crystal & space group & system & functional & remark & calculated energy band gap [eV] & expt. \\
\hline
monoclinic O$_{2}$Zr & - & (010) surface plane, 5.2 Å film & r²SCAN & - & 2.68 & bulk O2Zr (monoclinic, P21/c): band gap = 5.83 eV (direct) \\
marcasite-type As$_{2}$Ru & Pnnm & (100) surface plane, 13.7 Å film & HSE03 & doubtful: the step to a band edge, which was taken from another method's bands, may not hold here & 0.00 & bulk As2Ru (Pnnm): optical gap = 0.8 eV (powder, 295 K, approximate, diffuse reflectance) \\
GePtSiTi & Pmn2$_{1}$ & (100) surface plane, 5.4 Å film & PBE & - & 0.00 & - \\
O$_{4}$SiTi & Cmmm & - & HSE06 & - & 2.65 & - \\
IrSbTe & Pca21 & (100) surface, 12.8 Å film & HSE06@PBE & - & 0.63 & - \\
chromium platinum selenide (CrPt$_{3}$Se$_{8}$) & P2/m & free-standing 2D crystal, 1 layer & HSE06 & - & 0.00 & - \\
L12 ZrIr3 & Pm-3m & - & PBEsol & - & 0.00 & - \\
tantalum oxide (Ta$_{2}$O$_{5}$) & Cmmm & (010) surface plane, 6.6 Å film & revPBE & - & 1.80 & Ta2O5 (phase not stated): band gap = 4.0 eV (n-type) \\
MoSeTe & P-3m1 & sheet, 4 layers & HSE06@PBE & - & 0.85 & - \\
cubic BP & - & (110) surface plane, 8.0 Å film & HSE06 & - & 1.41 & bulk BP (F-43m): band gap = 2.0 eV (298 K) \\
GeSiP2 & - & sheet & PBE0@PBE & - & 3.12 & - \\
CaAlBSnO6 & R3 & - & HSE06@PBE & - & 4.80 & - \\
cadmium telluride (CdTe) & - & (110) surface plane, 13.8 Å film & revPBE+D3 & - & 1.41 & CdTe (F-43m): band gap = 1.4 eV (p-type electrode) \\
BeS$_{2}$SeZn$_{2}$ & P3m1 & (11$\bar{2}$0) surface plane, 3.7 Å film & HSE06@PBE & - & 4.30 & - \\
defect stannite In$_{2}$Se$_{4}$Zn & - & (101) surface plane, 5.2 Å film & PBE & - & 1.38 & In2Se4Zn (I-42m): band gap = 1.82 eV (film, 293 K, optical absorption) \\
scandium indium aluminum nitride (ScIn$_{2}$Al$_{3}$N$_{6}$) & P3m1 & - & r²SCAN & - & 1.08 & - \\
intermetallic TiW$_{2}$ & Fmmm & (100) surface plane, 7.8 Å film & PBEsol & - & 0.00 & - \\
wurtzite InSb & - & (10$\bar{1}$0) surface plane, 8.0 Å film & r²SCAN & - & 0.92 & bulk InSb (sphalerite, F-43m): band gap = 0.17 eV (300 K, direct) \\
Sb4S3Te3 & P21/m & - & HSE06@PBE & - & 0.82 & - \\
molybdenum tungsten oxide (MoWO$_{6}$) & Amm2 & - & HSE06@PBE & - & 2.99 & - \\
cadmoselite (CdSe) & - & - & HSE06+D3(BJ) & - & 1.51 & band gap = 1.74 eV (300 K) \\
strontium zirconium tin oxide (Sr$_{2}$ZrSnO$_{6}$) & P4/mbm & (100) surface plane, 5.8 Å film & HSE03 & - & 3.92 & - \\
CN$_{2}$NbW$_{2}$ & C2 & - & r²SCAN & - & 0.00 & - \\
tin silicide (SnSi$_{3}$) & P3m1 & - & vdW-DF2 & doubtful: the gap is so narrow that the bands may be crossed or inverted & 0.12 & - \\
YRe2SiC & Cmcm & - & r2SCAN+rVV10 & - & 0.00 & - \\
vanadium silicide (VSi$_{2}$) & - & slab model of the (0001) surface, about 8 Å thick, with Cr for the outermost V & PBEsol & - & 0.00 & - \\
Ti2PtAu & P4/mmm & - & PBEsol & - & 0.00 & - \\
PbCl2-type BaCl$_{2}$ & - & (001) surface plane, 9.4 Å film & LAK & - & 6.00 & - \\
Bi$_{2}$Ge$_{2}$S$_{5}$ & Cm & - & vdW-DF-cx & - & 0.58 & - \\
intermetallic FeCo$_{5}$ & P2/m & (001) surface plane, 6.0 Å film & PBEsol & - & 0.00 & - \\
magnesium cadmium zinc telluride (MgCd$_{2}$ZnTe$_{4}$) & I$\bar{4}$ & - & HSE06@PBE & - & 2.02 & - \\
B6N3AsP2 & P31m & - & PBE & - & 0.28 & - \\